cubic Ni3Sb (Pm-3m) / GGA-PBEsol / ΔEf -0.18 eV atom⁻¹; vs measured: Ni3Sb (δ, Pmmn): formation enthalpy -75.3 kJ/mol
α-Ti2O3, +0.5% uniaxial deformation along [0001] / GFN1-xTB (tight binding) / average volume per atom 9.5 Å3/atom; vs measured: unstrained Ti2O3 (R-3c): volume 10.53 Å³/atom (diffraction)
TiNb3Ru4 (Cmmm) / GGA-PBE / lattice constant a 6.677 Å / unit-cell parameter b 12.14 Å / cell parameter along the c axis 3.068 Å / D_calc 9.764 g cm⁻³ / mean distance to the closest neighbouring atom 2.681 Å
zincblende PbS / optB88-vdW / average volume per atom 37.6 Å3/atom; vs measured: PbS (Fm-3m): volume 26.06 Å³/atom (250 K, diffraction)
Mo2SeS3, sheet / GGA-PBEsol (remark: doubtful) / CBM depth below vacuum 3.84 eV
tetragonal Sr2RuSnO6 (I4/m), +1% uniaxial deformation along [001] / GGA-PBEsol / average volume per atom 12.7 Å3/atom
tetragonal HfTiO4 (I-4m2), under biaxial strain of +2.4% in the (001) plane / MACE-MPA-0 (machine-learned potential) (remark: without LO-TO splitting) / top zone-centre optical mode 552 cm^-1
cubic MnPtAgPb (F-43m) / GGA-PBEsol / net spin moment 1.07 μ_B/atom
cubic Mg2CdPb (F-43m) / revPBE / ΔEf 0.03 eV atom⁻¹
tetragonal Pb2CoCdO4 (P4/mmm) / rVV10 / D(E) averaged from about 0.2 eV below to about 0.2 eV above EF 0.605 states/eV per atom / near-EF spin polarization -53.04 % / maximum site-projected spin moment 1.137 μB
Li3N (P6/mmm), +1% biaxial strain in the (0001) plane / AM05 / average volume per atom 11.6 Å3/atom; vs measured: unstrained Li3N (P6/mmm): volume 11.36 Å³/atom (diffraction)
hexagonal TiWAlC (P6_3mc) / LDA / calculated bandgap 0.00 eV